Crystal & Symmetry & System & Functional & Calculated band gap [eV] & experimental value \\
\hline
MgZnO2 & P4/nmm & - & HSE06@PBE & 3.62 & MgZnO2 (alloy, P63mc): band gap 4.5 eV (film) \\
LaLuAl2O6 & P4/nbm & on the lattice of LaBiAl2O6 & DFT (r2SCAN) & 4.03 & - \\
Sc2Sb2SeS3Te2 & - & two-dimensional crystal & DFT (r2SCAN) & 1.63 & - \\
β-sodium bisulfate & - & strained +3.6% in shear between [100] and [010] & HSE06@PBE & 7.79 & - \\